PBEsol predicts that EuCsSi₄ [Pmmm] has a lattice constant a of 3.886 Å, a lattice constant b of 4.285 Å and a lattice constant c of 9.511 Å.

PBE+D3(BJ) predicts that α-TiNI has a lattice constant a of 3.503 Å, a lattice constant b of 3.947 Å and a lattice constant c of 8.860 Å. When it is measured, a = 3.515, b = 3.941, c = 8.955 Å (diffraction, on the paper's own axes).

PBEsol gives chalcopyrite CaGeN₂ a lattice constant a of 5.416 Å and a lattice constant c of 7.096 Å. In the lab, CaGeN2 (I-42d) shows a = 5.426, c = 7.154 Å (chalcopyrite).

PBEsol gives Al at the Si position (Al_Si) (next to 4 Si) in GeSi₃ [P2/m] (on 1 of 24 sublattice sites) a lattice constant a of 6.429 Å, a lattice constant b of 3.876 Å, a lattice constant c of 6.707 Å, a mean distance from the doped site to its 4 nearest neighbours of 2.435 Å and a change in volume per atom of 0.764 %.

PBEsol gives I at the S position (I_S) (site 1 of 3) in In₄SeS₃ [Pm] (on 1 of 12 sublattice sites) a lattice constant a of 4.311 Å, a lattice constant b of 4.032 Å, a lattice constant c of 11.02 Å, a mean distance from the doped site to its 3 nearest neighbours of 3.027 Å and a change in volume per atom of 0.646 %.

PBE predicts that GaAlAsSb [R3m] has a lattice constant a of 4.246 Å, a lattice constant c of 20.76 Å, a density of 4.507 g/cm³, a mean distance to the nearest neighbour of 2.544 Å and a shortest distance between two atoms of 2.484 Å.

PBEsol gives Ge at the Si position (Ge_Si) in tetragonal WSi₂ [I4/mmm] (on 1 of 18 sublattice sites) a lattice constant a of 3.211 Å, a lattice constant c of 7.837 Å, a mean distance from the doped site to its 10 nearest neighbours of 2.639 Å and a change in volume per atom of 0.637 %.

PBE predicts that Ge at the Si position (Ge_Si) in β-Si₃N₄ [P6₃/m] (on 1 of 12 sublattice sites) has a lattice constant a of 7.695 Å, a lattice constant c of 2.940 Å, a mean distance from the doped site to its 4 nearest neighbours of 1.836 Å and a change in volume per atom of 1.494 %.

PBEsol gives B20 AlPt [P213] a lattice constant a of 4.868 Å, a density of 12.78 g/cm³, a mean distance to the nearest neighbour of 2.596 Å and a shortest distance between two atoms of 2.596 Å. In experiments on it, a = 4.863 Å (FeSi type, powder XRD with LaB6 standard) and the density is 12.8 g/cm³ (X-ray).

r2SCAN gives S substituting for Te in Ni3TeO6 [R3] (1 in 4) (remark: not the ground state) a lattice constant a of 5.057 Å, a lattice constant c of 13.64 Å, a mean distance from the doped site to its 6 nearest neighbours of 1.720 Å and a change in volume per atom of -2.673 %.

r2SCAN predicts that Zn₂PBr [P3m1] has a lattice constant a of 3.983 Å and a lattice constant c of 6.982 Å.

PBE+D3(BJ) predicts that Pt₂SnSe₆ [C2/m] has a lattice constant a of 11.43 Å, a lattice constant b of 3.764 Å and a lattice constant c of 10.28 Å.

LDA gives Se at the Te position (Se_Te) in ZnTe [F4̄3m] (on 1 of 16 sublattice sites) a lattice constant a of 5.979 Å, a mean distance from the doped site to its 4 nearest neighbours of 2.454 Å and a change in volume per atom of -1.281 %.

PBE+D3(BJ) predicts that TaWS4 [P-6m2] has a lattice constant a of 3.228 Å and a lattice constant c of 12.01 Å.

PBEsol gives Ge substituting for Sb (site 3 of 3) in In4Al2As3Sb3 [P3m1] (1 in 9) a lattice constant a of 4.351 Å, a lattice constant c of 21.34 Å, a mean distance from the doped site to its 4 nearest neighbours of 2.506 Å and a change in volume per atom of -1.524 %.

PBEsol predicts that Bi at the Sr position (Bi_Sr) in AgSrSF [P4/nmm] (on 1 of 8 sublattice sites) has a lattice constant a of 4.029 Å, a lattice constant c of 8.983 Å, a mean distance from the doped site to its 4 nearest neighbours of 2.672 Å and a change in volume per atom of 0.287 %.